First-principles data

At the DFT-r2SCAN level, CaBiO3 [R3] (at 15 GPa) shows a total (electronic + ionic) dielectric constant of 15.4.

At the DFT-PBEsol level, AuNi4 [R-3m, no. 166] (at 8 gigapascals) (remark: without LO-TO splitting) shows a highest optical phonon frequency at Γ of 316 1/cm.

According to PET-OMAD-S (machine-learned potential), Al3AsGaP3 [Pm, no. 6] has a bulk modulus of 77 GPa.

According to r2SCAN+D3(BJ), Nb4S5Se3 [P3m1, no. 156] has a V/N of 20.6 A^3/atom.

According to DFT-r2SCAN, AlB2-type B2Y has a phonon-limited in-plane resistivity ρab at room temperature of 14.04 micro-ohm cm, a c-axis resistivity due to electron-phonon scattering at room temperature of 15.48 micro-ohm cm, a dimensionless electron–phonon coupling λel-ph of 0.410 and a conduction-electron mean free path at room temperature of 9.732 nm. When it is measured, the resistivity is 39 μΩ cm (AlB2 type, single crystal, in the basal plane) and the resistivity is 39 μΩ cm (298 K).

At the DFT-r2SCAN level, MgCdPt2In2 [P-4m2] (-1% biaxial strain in the (001) plane) (remark: without LO-TO splitting) shows a highest optical phonon frequency at Γ of 239 1/cm.

According to DFT-HSE06, CsNa4CuO2Se [P4/mmm] has a V/N of 23.6 A^3/atom.

At the DFT-PBEsol level, MnMo4 [R-3m, no. 166] (remark: not the ground state) shows a DOS within ~0.2 eV of EF of 1.110 states/eV per atom, a spin polarisation in the vicinity of the Fermi level of 36.06 %, a GH of 110.9 GPa, a Young's modulus (Voigt–Reuss–Hill average) of 284.6 GPa, an elastic stiffness constant C11 of 351.8 GPa and an elastic stiffness constant C12 of 137.9 GPa.

At the rev-vdW-DF2 level, SiTe [Cmc21, no. 36] shows a V/N of 28.2 A^3/atom.

At the PET-OMAD-S (machine-learned potential) level, Mg2SSeTe2Zn2 [Pm, no. 6] (remark: without LO-TO splitting) shows a highest optical phonon frequency at Γ of 316 1/cm.

According to vdW-DF2, SrLa2Te2F4 [I4/mmm] has a V/N of 22.9 A^3/atom.

According to DFT-r2SCAN, As4Ga2InSb [Pmm2, no. 25] has a DOS within ~0.2 eV of EF of 0.224 states/eV per atom.

According to DFT-PBEsol, Br5CdClRbY [P1, no. 1] (+1% strain applied along the [001] axis) has a V/N of 36.3 A^3/atom.

At the DFT (LDA) level, NaInO2 [I-42d] (remark: without LO-TO splitting) shows a highest optical phonon frequency at Γ of 595 1/cm.

At the r2SCAN+rVV10 level, F6In2Zr [P-3m1, no. 164] (-3.6% biaxial strain parallel to (0001), zero out-of-plane strain) shows a lowest zone-center optical phonon frequency (negative if imaginary) of 25.01 1/cm.

According to DFT (LDA), Mg2ScZn [P4mm, no. 99] has a DOS within ~0.2 eV of EF of 0.743 states/eV per atom.

At the DFT-PBEsol level, TiRuPtCu [Pmmm] shows a ΔHf of -0.49 eV per atom.

At the MACE-MPA-0 (machine-learned potential) level, AuCaRbS2 [Cmme, no. 67] (remark: without LO-TO splitting) shows a highest optical phonon frequency at Γ of 328 1/cm.

According to PBEsol+DMFT, MnPb2 [I4/mcm] (remark: not the ground state) has a largest paramagnetic-state d-shell local moment at long times of 3.636 μB and a maximum equal-time d-shell moment of 3.751 μB.

According to SevenNet-0 (machine-learned potential), Ge2LaPd2Zr [P-3m1, no. 164] has a ΔHf of -0.92 eV per atom.

At the DFT-PBEsol level, OSr [P63/mmc, no. 194] (B4-type starting model) shows a lowest zone-center optical phonon frequency (negative if imaginary) of 124.7 1/cm, a relative permittivity εr (electronic contribution, averaged over directions) of 3.421, a mean long-wavelength refractive index of 1.850 and a birefringence (ne − no) of 0.015. Experiment gives OSr (Fm-3m) an electronic permittivity of 3.31 (square of refractive index) and a refractive index of 1.87 (at 589.3 nm, 293 K).

According to DFT-r2SCAN, NaAgLiSb [P63mc] (-0.5% biaxial strain in the (0001) plane) (remark: without LO-TO splitting) has a highest optical phonon frequency at Γ of 336 1/cm.

According to PET-OMat-S (machine-learned potential), Co2MgNb [P4/mmm, no. 123] (keeping the MgNbPt2 lattice) (remark: without LO-TO splitting) has a highest optical phonon frequency at Γ of 181 1/cm.

At the DFT-PBEsol level, Mn3GaN [Pm-3m] (remark: doubtful: the cells may be in different spin or electronic states, so their differences needn't come from the stated change; without LO-TO splitting) shows a highest optical phonon frequency at Γ of 600 1/cm.

According to r2SCAN+rVV10, B19 IrW (-2.25% (010) biaxial strain) has a V/N of 14.4 A^3/atom. Experiment gives unstrained IrW (Pmma) a volume of 14.78 Å³/atom (diffraction).

According to HSEsol, rock-salt BaO has a theoretical Eg of 3.23 eV. As measured, it has a band gap of 4.2 eV (single crystal).

According to r2SCAN+rVV10, AgS3ScSn [Cmc21, no. 36] has a directional harmonic mean hole mass ⟨1/mh*⟩⁻¹ of 0.692 m_e.

At the DFT (LDA) level, O6Sn2Ti [P-31m, no. 162] (remark: without LO-TO splitting) shows a highest optical phonon frequency at Γ of 724 1/cm.

At the DFT-PBEsol level, AlPdTa [I4mm, no. 107] (remark: without LO-TO splitting) shows a highest optical phonon frequency at Γ of 341 1/cm.

At the PET-OMAD-S (machine-learned potential) level, Ag2AlY3 [P-3m1, no. 164] shows a bulk modulus of 67 GPa.

According to DFT-HSE06, AgCd2InS4 [I-42m, no. 121] has a theoretical Eg of 1.77 eV.

At the DFT-PBEsol level, HgPb3Te4 [C2/m, no. 12] shows a theoretical Eg of 0.00 eV.